hexagonal Ba<sub>3</sub>BPO<sub>3</sub> [P6<sub>3</sub>/mmc] by PET-MAD-S 1.6+D3(BJ) (machine-learned potential) → volume 22 Å³/atom; vs experiment: volume = 22.13 Å³/atom (diffraction)
cubic AlNiWRu [F-43m] by GGA-PBEsol → volume 13 Å³/atom
tetragonal AlGaP<sub>2</sub> [P-4m2] by GGA-PBEsol → volume 21 Å³/atom
hexagonal Sb<sub>2</sub>InP<sub>3</sub> [P-6m2] by MACE-MPA-0 (machine-learned potential) → volume 28 Å³/atom
trigonal AlCuTe<sub>2</sub> [P3m1], +1% biaxial strain in the (0001) plane by DFT-LDA → volume 27 Å³/atom
orthorhombic SiTeO<sub>4</sub> [Cmmm] by PET-OMat-S (machine-learned potential) → volume 11 Å³/atom
HgZn5STe5 [P3m1] by PET-MAD-S 1.6 (machine-learned potential) → volume 28 Å³/atom
γ-Fe<sub>2</sub>SiO<sub>4</sub> by SevenNet-l3i5 (machine-learned potential) → volume 10 Å³/atom; vs experiment: volume = 9.98 Å³/atom (296 K, diffraction)